Simulation summary

| Formula | Space group | Case | Theory | Remark | Result | experiment |
|---|---|---|---|---|---|---|
| Nb$_{2}$AuC | R3m | (11$\bar{2}$0)-oriented surface, film thickness 9.4 Å | BLYP | doubtful: it includes the strain energy of another functional's geometry | E$_{surf}$ 1.93 J m⁻² | - |
| Sc$_{3}$SbSe$_{2}$ | C2/c | - | GGA-PBEsol | - | cell volume per atom 21.2 Å3/atom | - |
| Ir$_{3}$Si$_{2}$ | P$\bar{3}$m1 | (11$\bar{2}$0)-oriented surface, film thickness 4.0 Å | HSE12 | - | work function 5.17 eV | - |
| K6Na6BiSb3 | Cm | - | r²SCAN | - | computed band-gap energy 0.73 eV | - |
| Si$_{4}$C | I4$_{1}$/amd | (110)-oriented surface, film thickness 9.9 Å | BEEF-vdW | - | work function 4.71 eV | - |
| β-MgMoO$_{4}$ | - | zinc on the molybdenum site (site 2 of 2), 1 in every 4 substituted | DSH | - | computed largest spacing between adjacent energy levels near the Fermi level 4.878 eV; computed gap between the highest occupied and lowest unoccupied levels 4.878 eV; cell spin magnetic moment 4 μ_B; largest atomic spin magnetic moment 1.664 μ_B | MgMoO4 (C2/m): optical gap 4.97 eV (the energy at which the edge's Urbach tails converge, from 100 to 500 K, by optical absorption, on a single crystal) |
| Sc$_{4}$AgZn$_{2}$Al | R$\bar{3}$m | (10$\bar{1}$0)-oriented surface, film thickness 4.1 Å | PET-MAD-S 1.6 (machine-learned potential) | - | E$_{surf}$ 1.50 J m⁻² | - |
| A15 Cr$_{3}$Ge | - | nickel on the chromium site, 1 in every 24 substituted | r²SCAN | - | N(E) within ~0.4 eV of E$_{F}$ 0.793 states/eV per atom | - |